Simulation summary

Within HSE06@PBE, beta-trigermanium tetranitride (+1% biaxial strain in the (0001) plane) is found to have a theoretical direct band gap of 2.891 eV.
tetragonal Mg2CdPbO4 in P4mm was studied in HSE06 hybrid DFT, where its theoretical direct band gap equals 2.138 eV.
tetragonal Ge3Si in P-4m2 (+1.5% uniaxial strain along [100]) was studied in GFN1-xTB (tight binding) (remark: doubtful: the gap is so narrow that the bands may be crossed or inverted), where its theoretical direct band gap equals 0.172 eV.
Within HSE06 hybrid DFT, monoclinic Sn2CdHgTe4 in Cm is found to have a theoretical direct band gap of 0.947 eV.
As measured, LaZrNO2 (Pnma) has a band gap of 2.8 eV. Within HSE06@PBE, orthorhombic LaZrNO2 in Pmma is found to have a theoretical direct band gap of 2.546 eV.
Within DFT (PBEsol), cubic beryllium difluoride in Fm-3m is found to have a theoretical direct band gap of 7.197 eV.
Janus SnSSe in P3m1 (-0.8% biaxial strain in the (0001) plane) was studied in HSE06@PBE, where its theoretical direct band gap equals 2.079 eV.
Within HSE06@PBE, SnC2O6 in C222 is found to have a theoretical direct band gap of 3.827 eV.
Within vdW-DF-C09, orthorhombic KNa2AuO2 in Imm2 (remark: doubtful: the gap is so narrow that the bands may be crossed or inverted) is found to have a theoretical direct band gap of 0.085 eV.
Within r2SCAN meta-GGA, quartz-type aluminum orthoarsenate (on the lattice of AlPO4) is found to have a theoretical direct band gap of 5.059 eV.
Measurements on SrTiO3 (cubic perovskite, Pm-3m) at ambient pressure find a smallest direct gap of 3.77 eV (single crystal, 300 K, spectroscopic ellipsometry). Within DFT-LDA, cubic SrTiO3 in Pm-3m (at 3 GPa) is found to have a theoretical direct band gap of 2.119 eV.
In the lab, Mg2SiO4 (forsterite, Pnma) at ambient pressure shows a band gap of 8.7 eV (300 K, normal-incidence specular reflectance). orthorhombic dimagnesium silicate in Pbam (at 7.5 GPa) was studied in r2SCAN meta-GGA, where its theoretical direct band gap equals 5.864 eV.
A 2D sheet of InSbSeTe2 (on the lattice of BiSbSeTe2) was studied in DFT (PBE), where its theoretical direct band gap equals 0.702 eV.
rhombohedral ScInN2 in R-3m was studied in PBE0, where its theoretical direct band gap equals 3.098 eV.
Within HSE06@PBE, AlB5P6 in Cm (-1.6% uniaxial strain along [100]) is found to have a theoretical direct band gap of 2.122 eV.
cubic perovskite yttrium monoaluminate (at 5 GPa) was studied in PBE0@PBE, where its theoretical direct band gap equals 6.114 eV.